Computed values

r2SCAN+rVV10 run on Bi₂Sb₃P₃ (space group P4/mmm, #123) finished: E_f = 0.3 eV/atom
r2SCAN+rVV10 run on GeSb₂Se₇ (space group P-1, #2) finished: E_f = -0.2 eV/atom
r2SCAN meta-GGA run on magnesium zinc beryllium nitride MgZnBe₄N₄ (space group P2/m, #10) finished: volume per atom = 8 A^3/atom
HSE06 hybrid DFT run on ruthenium platinum phosphide RuPtP₄ (space group P2₁, #4) finished: calculated bandgap = 1.0 eV
r2SCAN+U run on silver iron molybdenum oxide Ag₄Fe₂Mo₃O₁₄ (space group R3m, #160) finished: crystal density = 5.40 g/cm3, energy relative to competing phases = 47 meV atom⁻¹
r2SCAN meta-GGA run on lanthanum yttrium germanide La₅YGe₄ (space group P2₁/m, #11) finished: E_f = -0.9 eV/atom
r2SCAN+rVV10 run on ruthenium iridium oxide RuIr₂O₇ (space group P2₁/c, #14) finished: volume per atom = 10 A^3/atom
r2SCAN meta-GGA run on praseodymium zinc tungsten nitride PrZn₃WN₅ (space group P2₁, #4) finished: E_f = -0.6 eV/atom
r2SCAN+rVV10 run on RuNF₂ (space group C2/m, #12) finished: volume per atom = 11 A^3/atom
r2SCAN meta-GGA run on BaSrYTaO₆ (space group P4₂/n, #86) finished: shear modulus = 77 GPa, Young modulus = 197 GPa
r2SCAN meta-GGA run on manganese cobalt rhodium silicide MnCoRhSi (space group F-43m, #216), (110)-oriented surface finished: surface energy γ = 2.0 J/m²
HSE06 hybrid DFT run on mercury zinc indium selenide HgZn₂In₄Se₉ (space group C2, #5) finished: calculated bandgap = 1.7 eV
r2SCAN meta-GGA run on troilite (iron(II) sulfide) finished: volume per atom = 15 A^3/atom; vs measured: volume = 15.09 Å³/atom (diffraction)
r2SCAN meta-GGA run on Cu₃Rh₂Ir₆PS₁₆ (110) surface (space group I-42m, #121) finished: surface energy γ = 0.9 J/m²
r2SCAN+rVV10 run on Ga2O(CN2)2 (space group Cmc21) finished: crystal density = 2.68 g/cm3, energy relative to competing phases = 243 meV atom⁻¹, atomisation energy per atom = 5.21 eV/atom
r2SCAN meta-GGA run on AuIn2GaO5 (space group R3m) finished: E_f = -1.6 eV/atom
r2SCAN meta-GGA run on intermetallic Cr₃Ni₃Pd (space group P4/mmm, #123) finished: crystal density = 8.45 g/cm3, energy relative to competing phases = 42 meV atom⁻¹, atomisation energy per atom = 4.08 eV/atom, total density of states (TDOS) at E_F = 0.88 per eV per atom
diffusion Monte Carlo on cohesion (with LDA's fixed nodes) run on BaZr(BO3)2 (space group R-3) finished: diffusion Monte Carlo cohesive energy = 6.86 eV/atom
r2SCANh run on Mg3Sb2 (space group Ia-3) finished: calculated lowest direct bandgap = 2.01 eV, calculated SOC-corrected band gap = 1.80 eV, crystal density = 3.58 g/cm3, energy relative to competing phases = -127 meV atom⁻¹; vs measured: Mg3Sb2 (α, P-3m1): band gap = 0.82 eV (298 K), density = 4.088 g/cm³
DD-RSH-CAM with spin-orbit coupling run on magnesium selenide (MgSe) (space group I-43m, #217) finished: calculated bandgap = 5.0 eV; vs measured: MgSe (zinc blende, F-43m): band gap = 4.05 eV (300 K)
r2SCAN+U run on lithium iron oxide Li₂Fe₃O₅ (space group Pnna, #52) finished: volume per atom = 11 A^3/atom
r2SCAN meta-GGA run on intermetallic Mn₂NiCu (112) surface (space group I4/mmm, #139) finished: work function φ = 4.6 eV
r2SCAN+rVV10 run on Zn₂InPTe₂ (space group Imm2, #44) finished: volume per atom = 27 A^3/atom
r2SCAN meta-GGA run on zirconium titanium carbide ZrTi₂C (space group R-3m, #166) finished: crystal density = 5.28 g/cm3, atomisation energy per atom = 6.20 eV/atom, total density of states (TDOS) at E_F = 0.604 per eV per atom